Computed values

GFN1-xTB (tight binding) predicts that Ge2Si2C in Imm2 (at 12 GPa) has a volume of 16.7 A^3/atom.
r²SCAN predicts that CaPt₂AlSi in P4/nmm, No. 129 has a volume of 17.9 A^3/atom.
PET-OMAD-S (machine-learned potential) predicts that trigonal BaSi₂ has a volume of 24.6 A^3/atom. Experimentally, it has a volume of 25.20 Å³/atom (diffraction).
PBEsol predicts that Co₂AgSn₄ in R3̄m, No. 166 has a volume of 19.1 A^3/atom.
PBEsol gives Fe₂Co₃Pt₂Ni in Pmm2, No. 25 a volume of 11.9 A^3/atom.
PET-OMat-S (machine-learned potential) predicts that Ti2NbVSi4 in Pmmm has a volume of 14.6 A^3/atom.
LDA predicts that CeCu₂Al₃ in P6/mmm, No. 191 has a volume of 16.2 A^3/atom.
WC gives CoAl in R-3m a volume of 12.1 A^3/atom.
PBEsol gives InAlWO₆ in P3̄1c, No. 163 (-2.4% biaxial strain in the (11-20) plane) a volume of 10.7 A^3/atom.
SevenNet-0+D3(BJ) (machine-learned potential) predicts that ordered RbSr₀.₅Ca₀.₅As₀.₅P₀.₅ in Pm, No. 6 (-1.5% uniaxial strain along [100]) has a volume of 34.4 A^3/atom.
r²SCAN+rVV10 predicts that WInOCl₄ in C2/m, No. 12 has a volume of 22.4 A^3/atom.
SevenNet-0 (machine-learned potential) gives Hf₅ZrSn₂Ge in Amm2, No. 38 a volume of 21.6 A^3/atom.
HSE06 gives Fe2B3 in Cmcm (remark: doubtful) a volume of 8.4 A^3/atom.
PBEsol gives Gd₂AgZn in P4/mmm, No. 123 a volume of 22.8 A^3/atom.
PBEsol predicts that HfSi in Fm3̄m, No. 225 has a volume of 18.7 A^3/atom. When HfSi (Pnma) is measured, the volume is 16.97 Å³/atom (diffraction).
HISS gives Ti₂TaV₃C₄ in P3̄m1, No. 164 (at 4 GPa) (remark: doubtful: the cell isn't fully relaxed) a volume of 11.2 A^3/atom.
PBEsol gives Rh₄Co₅Ni in P6̄m2, No. 187 (+3% uniaxial strain along [11-20]) a volume of 12.0 A^3/atom.
PBEsol gives CaO in P6₃mc, No. 186 a volume of 17.4 A^3/atom. Experimentally, CaO (Fm-3m) has a volume of 13.92 Å³/atom (298 K, diffraction).
r²SCAN predicts that SrCaCu2O4 in I4/mmm has a volume of 12.5 A^3/atom.
r²SCAN+D3(BJ) gives Y₂AuCu in Pmc2₁, No. 26 a volume of 22.4 A^3/atom.
PBEsol gives Li₂SnO₃ in Cmc2₁, No. 36 a volume of 11.9 A^3/atom.
PBEsol predicts that ordered Sn₀.₃₇₅Ge₀.₂₅Si₀.₃₇₅ in P3m1, No. 156 has a volume of 25.7 A^3/atom.
r²SCAN gives scheelite SrWO4 in I41/a (-1.2% biaxial strain in the (110) plane) a volume of 14.5 A^3/atom.
MACE-MPA-0 (machine-learned potential) gives BaAuGe₃ in I4mm, No. 107 a volume of 23.7 A^3/atom.